Q: What does HSEsol give for Cd7Zn24AlPTe31 (Cm)?
A: The density is 5.72 g/cm³ and the energy above competing phases is 20 meV/atom.

Q: What does r2SCAN+rVV10 give for Li2Ge(OH)6 (P-3)?
A: The bulk modulus is 48 GPa.

Q: What does r2SCAN+rVV10 give for Rb31Ga(BF4)2Br24Cl6 (R3m)?
A: The volume is 35 Å³/atom.

Task: estimate the r2SCAN meta-GGA result for Cu27Pb2Sn24Sb4 (C2/m) (remark: with spin-orbit coupling).
Answer: energy above competing phases 51 meV/atom

Q: What does r2SCAN+rVV10 give for Cs2PrTe2I (P-3m1) (remark: or more)?
A: The hole mass in the heaviest direction is 50 mₑ.

Task: estimate the the study of adsorption in HSE06 (starting from r2SCAN's structures) result for LiCa3CoO6(11-20) (R-3c).
Answer: adsorption energy of H by HSE06 -2.58 eV

Q: What does r2SCAN+rVV10 give for CsNaAl2Te2S2 (P-1)?
A: The volume is 32 Å³/atom.

Task: estimate the r2SCAN meta-GGA result for BiHf4Zr3O16(112) (P1).
Answer: surface energy 1.1 J/m2

Task: estimate the r2SCAN+U result for Sr3Fe2O6 (Cc).
Answer: volume 15 Å³/atom

Q: What does r2SCAN+rVV10 give for the (100) surface of Pb2HfO6 (Pbcn) (remark: from the mean of two faces 2.9 eV apart)?
A: The semilocal ionisation energy is 6.93 eV and the semilocal electron affinity is 5.75 eV.

Q: What does r2SCAN+rVV10 give for dhcp Au?
A: The density is 18.97 g/cm³, the energy above competing phases is 2 meV/atom, the cohesive energy is 3.81 eV/atom and the states at Fermi level is 0.27 per eV per atom.
Experimentally, Au (fcc, Fm-3m) has a cohesive energy of 3.81 eV per atom. Experimentally, Au (native gold, Fm-3m) has a density of 19.3 g/cm³.

Task: estimate the r2SCAN+rVV10 result for CuPt-ordered Ga0.5Al0.5As.
Answer: shear modulus 46 GPa and Young's modulus 115 GPa

Task: estimate the r2SCAN+D4 result for LiBiCuSbS4 (Pmn2_1).
Answer: shear modulus 23 GPa and Young's modulus 59 GPa

Q: What does r2SCAN meta-GGA give for chalcopyrite MgSiAs2?
A: The calculated band gap is 1.5 eV.
Measurements on MgSiAs2 (I-42d) find an optical gap of 1.83 eV (at an unstated temperature).

Q: What does HSE06 hybrid DFT give for Sr10O4(AsO3)3(AsO4) (P1)?
A: The volume is 18 Å³/atom.

Task: estimate the r2SCAN+rVV10 result for BiZnF7 (Pmma).
Answer: formation energy -2.2 eV/atom

Q: What does r2SCAN meta-GGA give for Co2HfGe (Cmcm)?
A: The volume is 14 Å³/atom.

Task: estimate the r2SCAN meta-GGA result for SrSc7Se4S4 (Pmmm).
Answer: net magnetic moment 0.0 μB/atom

Task: estimate the r2SCAN meta-GGA result for Mo7Se8 (P-1).
Answer: shear modulus 34 GPa and Young's modulus 84 GPa

Q: What does r2SCAN meta-GGA give for Be2GeSiN4(210) (Pc)?
A: The surface energy is 2.3 J/m2.

Q: What does r2SCAN meta-GGA give for TlSe-type In0.5Ga0.5Te (non-spin-polarized)?
A: The formation energy is -0.4 eV/atom.

Task: estimate the r2SCAN meta-GGA result for OsBeSi(110) (I4mm).
Answer: work function 4.6 eV

Q: What does r2SCAN meta-GGA give for Zr4SiC2N3 (P3m1)?
A: The calculated band gap is 0.0 eV.

Task: estimate the HSE06 hybrid DFT result for Y2CrO6 (C2/c).
Answer: calculated band gap 3.1 eV

Task: estimate the r2SCAN meta-GGA result for chalcopyrite Ga0.5Al0.5N(102).
Answer: surface energy 2.3 J/m2

Task: estimate the r2SCAN meta-GGA result for Pt2FeAl (I4/mmm).
Answer: net magnetic moment 0.0 μB/atom

Q: What does HSE06 hybrid DFT give for Sr7Bi2Sn23O32 (P1)?
A: The calculated band gap with spin-orbit coupling is 1.10 eV and the density is 5.82 g/cm³.

Q: What does r2SCAN+rVV10 give for the (10-10) surface of wurtzite ZnS (P63mc)?
A: The surface energy is 0.6 J/m2.

Q: What does r2SCAN+rVV10 give for Tl2LaP2S7 (C2/m)?
A: The density is 4.59 g/cm³, the energy above competing phases is -1 meV/atom and the cohesive energy is 4.06 eV/atom.

Q: What does HSE06 hybrid DFT give for TlGaTe2 (C2)?
A: The formation energy is -0.5 eV/atom.

Q: What does r2SCAN meta-GGA give for Y2Mg10CuSi (P4/nmm)?
A: The density is 2.75 g/cm³, the energy above competing phases is 73 meV/atom, the cohesive energy is 2.56 eV/atom and the states at Fermi level is 0.50 per eV per atom.

Task: estimate the r2SCAN+rVV10 result for CsBa16O16 (Cmmm).
Answer: volume 26 Å³/atom